orthorhombic ordered Al0.25In0.75P0.75As0.25 (No. 38) by DFT-PBEsol => formation energy -0.27 eV/atom
WReS3Te (P21/m) by PET-OMat-S (machine-learned potential) (remark: doubtful: it includes the strain energy of another functional's geometry) => formation energy -0.42 eV/atom
tetragonal ordered Ge0.1Si0.9 (No. 119) by DFT-PBEsol => formation energy 0.01 eV/atom
rock-salt LiCl by SevenNet-0 (machine-learned potential) => formation energy -1.87 eV/atom; vs experimental value: formation enthalpy -408.5 kJ/mol (compiled standard enthalpy)